At the PET-OMat-S (machine-learned potential) level, Si5C3 [P-43m, #215] (+1.5% biaxial strain in the (001) plane) (remark: without LO-TO splitting) shows a highest zone-center phonon frequency of 671 cm-1.

According to GFN1-xTB (tight binding), AgCuI2 [P3m1, #156] has an elastic constant C33 of 77.71 GPa and an elastic constant C44 of 10.12 GPa.

According to DFT-r2SCAN, LuOCl [P4/nmm, #129] (remark: doubtful: it relaxed to a cell whose proportions differ from the given one's by over 8%; without LO-TO splitting) has a highest zone-center phonon frequency of 591 cm-1.

According to PBE0, a sheet of PbO (+0.75% biaxial strain in its plane) has an ionization energy of 5.45 eV.

At the MACE-MPA-0 (machine-learned potential) level, RhNiAl2 [P4/mmm] (-1.2% uniaxial strain along [001]) shows a lowest optical phonon at the zone centre (negative if imaginary) of 133.1 cm⁻¹.

At the AM05 level, Fe [Fm-3m, #225] (remark: doubtful) shows a largest spin moment on one atom of 0.341 μB. In the lab, Fe (fcc, Fm-3m) shows an ordered moment of 0.7 μB (for Fe, metastable fcc phase).

According to MACE-MPA-0 (machine-learned potential), westerveldite (FeAs) (-1.6% biaxial strain in the (001) plane) has a volume of 12.9 Å³/atom. Measurements on unstrained FeAs (Pnma) find a volume of 13.81 Å³/atom (diffraction).

According to DFT (LDA), Co5Pt3Ni2 [P2/m, #10] (remark: doubtful) has a net magnetic moment of 1.06 μB/atom.

At the HSE06@PBE level, Rb2CdSe2O6 [R-3m, #166] shows a calculated smallest direct gap of 5.692 eV. Experimentally, it has a band gap of 4.75 eV (powder, UV-vis diffuse reflectance).

At the DFT (LDA) level, NbSiC2 [P3m1, #156] (+1.6% biaxial strain in the (0001) plane) shows a density of states within about 0.4 eV of the Fermi level of 0.359 states/eV per atom.

At the PET-MAD-S 1.6 (machine-learned potential) level, Pt2CuAl [I-4m2] shows an elastic constant C44 of 41.94 GPa, a Poisson's ratio (Hill average) of 0.385, a longitudinal speed of sound in a polycrystal of 4.215 km/s, a transverse speed of sound in a polycrystal of 1.825 km/s and an elastic Debye temperature of 254.1 K.

At the MS2 level, PtPdSi2 [Pmc21, #26] (+3.6% biaxial strain in the (010) plane) shows a density of states within about 0.2 eV of the Fermi level of 0.248 states/eV per atom.